First-principles data

compound, space group, system, method, result, experiment
alpha-germanium monosulfide, -, (100) slab, r²SCAN+rVV10, ionization energy calculated with the slab's functional 5.00 eV; EA (slab functional) 3.77 eV, "GeS (Pnma): electron affinity 4.11 eV (photoemission ionisation energy minus band gap); GeS (orthorhombic layered, Pnma): ionisation energy 5.74 eV (XPS)"
TiCr4Ge3, I4/mcm, -, DFT (LDA), formation energy -0.12 eV atom⁻¹, -